DFT results

Zn4S2SeTe (No. 156) (uniaxially strained by +3% along [0001]) was studied in PET-OMat-S (machine-learned potential), where its V/N equals 23.7 A^3/atom. Nb3CP2 (No. 164) was studied in MACE-MPA-0 (machine-learned potential) (remark: without LO-TO splitting), where its top zone-centre optical mode equals 489 cm⁻¹. Within DFT (PBEsol), NaIn3 (No. 221) (remark: doubtful) is found to have a DOS near EF (about ±0.2 eV) of 0.495 states/eV per atom and an average Fermi velocity of 10.04 10⁵ m/s. FePS3 (No. 12) ((001) in-plane biaxial strain of +2.4%) was studied in r2SCAN meta-GGA (remark: not the ground state), where its maximum site-projected spin moment equals 3.340 μB. Measurements on unstrained FePS3 (monoclinic layered, C2/m) find an ordered moment of 4.52 μB (single crystal, for Fe, 2 K, single-crystal neutron diffraction). Within rVV10, In2B4N5P (No. 156) (remark: doubtful: it includes the strain energy of another functional's geometry) is found to have a ΔHf of 0.38 eV/atom. TlBiSe2 (R-3m) (-1% biaxial strain in the (0001) plane) was studied in revPBE, where its calculated band gap equals 0.46 eV. Within DFT (PBEsol), Na2YS2F (No. 65) is found to have a ρ of 2.814 g/cc, an average nearest-neighbor distance of 2.484 Å, a unit-cell edge length a of 7.167 Å, a unit-cell edge length b of 8.223 Å, a cell parameter along the c axis of 4.366 Å and an average nearest-neighbor distance at the 6-coordinate S site of 2.819 Å. tetragonal perovskite SrSnO3 ((100) in-plane biaxial strain of -1.5%) was studied in DFT (PBEsol), where its effective mass of electrons equals 0.30 m_e. Ti2PtAu (No. 123) (at the lattice parameters of Ti2PtCu) was studied in DFT (PBEsol), where its average nearest-neighbor distance equals 2.656 Å and its average nearest-neighbor distance at the 14-coordinate Au site equals 2.870 Å. Within DFT (PBEsol), wurtzite HgTe (P63mc) is found to have a Voigt–Reuss–Hill shear modulus of 13.27 GPa, a Hill-averaged Young's modulus of 36.06 GPa, an elastic modulus C11 of 61.57 GPa, an elastic modulus C12 of 36.93 GPa, an elastic modulus C13 of 28.33 GPa and an elastic modulus C33 of 72.76 GPa. In experiments on HgTe (F-43m), the shear modulus is 14.6 GPa (290 K, Hill average from single-crystal stiffnesses) and the Young's modulus is 39.4 GPa (290 K, Hill average from single-crystal stiffnesses). A two-dimensional crystal of TlGaSSe was studied in HSE06 hybrid DFT, where its calculated band gap equals 1.86 eV. Within PBE+U, Sr4CoWO8 (Cmmm) is found to have a unit-cell edge length a of 5.658 Å, a unit-cell edge length b of 12.75 Å and a cell parameter along the c axis of 5.655 Å. Zr3Ge3N8 (Imm2) (-1% uniaxial strain along [001]) was studied in HSE06@PBE, where its calculated min. direct gap equals 2.091 eV. Ti4CoBi2 (No. 140) was studied in DFT (PBE), where its unit-cell edge length a equals 10.60 Å and its cell parameter along the c axis equals 4.868 Å. In experiments on Ti4CoBi2 (I4/mcm), a = 10.506 Å (X-ray diffraction). Within PET-OMAD-S (machine-learned potential), Mo2NbCN2 (P3m1) is found to have a V/N of 10.3 A^3/atom. Fe3Co3Ni4 (No. 99) (uniaxially strained by +1% along [001]) was studied in DFT (PBE), where its V/N equals 11.2 A^3/atom. Within rev-vdW-DF2, ZnSnO2 (No. 129) is found to have a V/N of 17.1 A^3/atom. MoSSe (P-6m2) was studied in DFT (PBE) (remark: doubtful: it includes the strain energy of another functional's geometry), where its ΔHf equals -0.75 eV/atom. Na2SrSnO4 (No. 187) (uniaxially strained by -1.6% along [0001]) was studied in DFT (PBE), where its unit-cell edge length a equals 4.051 Å, its cell parameter along the c axis equals 9.221 Å, its ρ equals 4.009 g/cc, its average nearest-neighbor distance equals 2.175 Å, its shortest Sn nearest-neighbour distance equals 1.947 Å and its largest Sn–ligand distance in the first coordination shell equals 1.947 Å. Within DFT (PBE), K2Au4CdS4 (No. 72) (+1.5% equibiaxial strain in (010), other strain components zero) is found to have an effective mass of electrons of 0.55 m_e. Pb3Sn3S5Se (No. 8) ((001) in-plane biaxial strain of -3%) was studied in PBE0, where its calculated band gap equals 0.00 eV. Mg7Mn (No. 225) was studied in DFT (PBE) (remark: not the ground state), where its DOS near EF (about ±0.2 eV) equals 0.679 states/eV per atom, its DOS spin polarization near EF equals -38.10 % and its maximum site-projected spin moment equals 3.727 μB. Within DFT (PBEsol), Ga5AlN2P4 (No. 8) (uniaxially strained by -2% along [010]) is found to have a largest N–ligand distance in the first coordination shell of 2.062 Å and a ⟨ε⊥⟩ of 0.440 %. AgCo2Sn (No. 25) was studied in DFT (PBEsol), where its calculated band gap equals 0.00 eV.